crystal & symmetry & case & lab value & functional & remark & result \\
\hline
Pt$_3$Au & Cmmm & Ag$_\text{Au}$ center, 1 of 8 replaced & - & DFT (LDA) & doubtful: it includes the strain energy of another functional's geometry & substitution energy -0.24 eV \\
ZrTiGe2O8 & P2 & Al substituting for Ge (site 1 of 2), 1 in 4 & - & Hartree-Fock & - & net spin magnetisation per cell 1 μB; maximum local spin moment 0.536 μB \\
CuAlTe2 & I-42d & Pd substituting for Cu, 1 in 8 & undoped CuAlTe2 (I-42d): band gap = 2.06 eV & DFT (r2SCAN) & - & calculated maximum bandgap in the neighbourhood of the Fermi energy 1.469 eV; calculated E$_{LUMO}$ − E$_{HOMO}$ 0.000 eV \\
Y$_3$Pt$_2$Ni(001) slab & P2$_1$/m & slab thickness = 10.5 Å & - & hybrid DFT (HSE06) & doubtful: it includes the strain energy of another functional's geometry & surface energy γ 1.36 J/m^2 \\